formula & space group & case & experimental value & theory & remark & result \\
\hline
ordered Al$_{0.75}$Sc$_{0.25}$N & P$\bar{4}$3m, No. 215 & uniaxial strain ε = +1.6% along [110] & - & B3LYP & - & calculated bandgap energy 5.0 eV \\
B2 NbRu & - & - & - & MACE-MPA-0 (machine-learned potential) & without LO-TO splitting & maximum zone-center phonon frequency (no LO-TO splitting) 115 cm-1 \\
LaYAl$_2$O$_6$ & R32, No. 155 & (0001) in-plane biaxial strain of -2.4% & - & DFT (PBE) & - & lattice strain Δd/d$_0$ of the (0001) planes 1.212 % \\
ordered Sn$_{0.5}$Ge$_{0.5}$O$_2$ & Cmmm, No. 65 & uniaxial strain ε = +1.5% along [010] & - & PW91 & - & calculated direct band gap 0.567 eV \\
TaInS$_2$ & P$\bar{6}$m2, No. 187 & - & - & r2SCAN meta-GGA & - & density of electronic states g(E) within roughly 0.2 eV on either side of the Fermi level 0.308 states/eV per atom; average Fermi velocity 5.308 10⁵ m/s \\
cubic BZO & Pm$\bar{3}$m, No. 221 & (001) in-plane biaxial strain of -1.5% & unstrained BaZrO3 (Pm-3m): volume 14.73 Å³/atom (diffraction) & DFT (PBE) & - & average volume per atom 15 Å³ per atom \\
Ge$_2$PBr & - & freestanding sheet & - & HSE03 & - & IP 5.6 eV \\
ordered In$_{0.5}$Ga$_{0.5}$S & P4/mmm, No. 123 & - & - & DFT (PBE) & - & bulk modulus K 61 GPa \\
InGaScAlO$_6$ & Cm, No. 8 & (001) in-plane biaxial strain of +1.5% & - & MACE-MPA-0 (machine-learned potential) & - & strain energy per atom 4.758 meV atom⁻¹; average in-plane stress (tensile positive) 4.074 GPa \\
C36 NbCo$_2$ & - & 20 GPa & NbCo2 (Fd-3m) at ambient pressure: volume 12.95 Å³/atom (diffraction) & DFT (PBEsol) & - & average volume per atom 11 Å³ per atom \\
ordered K$_{0.25}$Li$_{1.75}$O & P$\bar{4}$3m, No. 215 & - & - & DFT (PBEsol) & - & CBM effective mass 0.58 m_0 \\
In3Al3N4Sb2 & P3m1 & - & - & DFT (PBEsol) & - & E$_{form}$ -0.1 eV atom⁻¹ \\
IrPt$_2$NiSi$_2$ & R$\bar{3}$m, No. 166 & 2 GPa & - & DFT-LDA & - & density of electronic states g(E) within roughly 0.2 eV on either side of the Fermi level 0.615 states/eV per atom \\
rhombohedral lanthanum oxyfluoride & - & - & - & DFT (PBEsol) & - & lowest zone-centre optic mode frequency (negative when imaginary) 101.8 cm-1; mean electronic dielectric constant ε$_∞$ 3.666; polarization-averaged long-wavelength refractive index 1.915; linear birefringence (e-ray index minus o-ray index) -0.080 \\
Au6SbAsO8 & P23 & - & - & MACE-MPA-0 (machine-learned potential) & - & lowest zone-centre optic mode frequency (negative when imaginary) -131.8 cm-1 \\
GaBS$_2$ & P$\bar{6}$m2, No. 187 & ε$_{biax}$ = +2.4% in the (0001) plane, all other strains zero & - & HSE06@PBE & - & calculated direct band gap 3.066 eV \\
Y2ScInN4 & I-4m2 & - & - & r²SCAN+D3(BJ) & doubtful & mean electronic dielectric constant ε$_∞$ 8.752 \\
Hf3ZrO8 & Pmm2 & - & - & HSE06@PBE & - & calculated direct band gap 6.497 eV \\
In3GaN3As & Amm2 & - & - & DFT (PBEsol) & - & E$_{form}$ 0.0 eV atom⁻¹ \\
CuCo$_2$MnGe$_2$ & P$\bar{3}$m1, No. 164 & - & - & DFT (PBEsol) & - & density of electronic states g(E) within roughly 0.2 eV on either side of the Fermi level 0.795 states/eV per atom; spin polarization near E$_F$ -18.35 %; largest single-site spin moment (m$_{max}$) 2.822 μB \\
Ti3N2O3 & Cm & -1% biaxial strain in the (010) plane & - & r2SCAN meta-GGA & - & d$_{max}$ from N to its first coordination shell 2.093 Å; lattice strain Δd/d$_0$ of the (010) planes 0.795 % \\
chalcopyrite AIS & - & (110) in-plane biaxial strain of -1% & - & r2SCAN meta-GGA & - & CBM effective mass 0.13 m_0 \\
2H-WSe2 & P63/mmc & - & - & PET-OMAD-S+D3(BJ) (machine-learned potential) & - & lowest zone-centre optic mode frequency (negative when imaginary) 29.65 cm-1 \\
CdGeTi$_2$O$_6$ & R3, No. 146 & - & - & SevenNet-l3i5 (machine-learned potential) & without LO-TO splitting & maximum zone-center phonon frequency (no LO-TO splitting) 651 cm-1 \\